Computed values

YIr2Si2 [P4/nmm] by r2SCAN meta-GGA → volume 16.6 Å³ per atom [measured: volume 16.12 Å³/atom (293 K, diffraction)]
KAuI4 [P21/c] by optB86b-vdW → volume 38.8 Å³ per atom
chromium fluoride Cr5F13 [C2/m, monoclinic] by r2SCAN+U → net moment 0.00 μB per atom
bismuth mercury fluoride Bi2HgF8 [R-3m, rhombohedral] by r2SCAN meta-GGA → energy of formation -2.31 eV per atom
europium bismuth oxide Eu3BiO6 [R3, rhombohedral] by r2SCAN+rVV10 → volume 15.6 Å³ per atom
Ti6SnBAs [P-6, hexagonal], no spin by r2SCAN meta-GGA → volume 15.7 Å³ per atom
K2Ag2SnTe4 [Ibam] by r2SCAN meta-GGA → volume 34.5 Å³ per atom
NbIBr3 [Immm, orthorhombic] by r2SCAN+D4 → net moment 0.00 μB per atom
manganese beryllium boride MnBeB [P-62m, hexagonal] by DFT (PBE) → density 5.43 g/cm³, cohesive energy 5.07 eV/atom, states at Fermi level 0.15 per eV per atom
barium hexaboride [Pm-3m, cubic] by DFT (PBE) → energy of formation -0.43 eV per atom [measured: formation enthalpy -79.6 kcal/mol (298 K)]
calcium gadolinium silver germanide CaGdAg2Ge2 [P3m1, trigonal] by DFT (PBE) → net moment 0.00 μB per atom
lithium manganese fluoride Li2MnF4 [Pc, monoclinic] by DFT (PBE) → volume 14.3 Å³ per atom
calcium lead cadmium chloride CaPbCdCl6 [P-6, hexagonal] by r2SCAN+rVV10 → energy of formation -1.81 eV per atom
niobium cobalt boride NbCoB [Pnma, orthorhombic] by r2SCAN meta-GGA → shear modulus 160 GPa, Young's modulus 401 GPa
sodium lithium manganese oxide NaLiMnO3 [C2/m, monoclinic] by r2SCAN+U fit to orders, mean field → mean-field Curie temperature by the fit to orders 30 K
SrLaI4 [C2/c] by r2SCAN+rVV10 → density 5.24 g/cm³, energy above competing phases 0 meV/atom, cohesive energy 3.80 eV/atom, states at Fermi level 0.00 per eV per atom